Formula; Space group; Case; observed; Theory; Result
LaAg₃Si₂; P6/mmm; -; -; rSCAN; DOS within ~0.2 eV of EF 0.429 states/eV per atom
antifluorite potassium selenide; -; +3% biaxial strain in the (001) plane; unstrained K2Se (Fm-3m): volume 37.69 Å³/atom (diffraction); r²SCAN; volume per atom 39 Å³/atom
ordered LiTa₀.₅Nb₀.₅O₃; R3̄; -; -; GGA-PBE; volume per atom 11 Å³/atom
ScYO3; R3c; -2.25% uniaxial strain along [0001]; -; PBE0; theoretical minimum direct energy gap 6.736 eV
ordered Zr₀.₇₅Ti₀.₂₅O₂; P4̄3m; -; -; r²SCAN; volume per atom 11 Å³/atom
Hf₂P₂S; P3̄m1; -; -; PET-OMat-S+D3(BJ) (machine-learned potential); volume per atom 18 Å³/atom
ordered MoS₀.₅Se₁.₅; -; free-standing 2D crystal; -; GGA-PBE; theoretical energy gap 1.6 eV
HfSnO₄; P3̄m1; -; -; MACE-MPA-0 (machine-learned potential); volume per atom 30 Å³/atom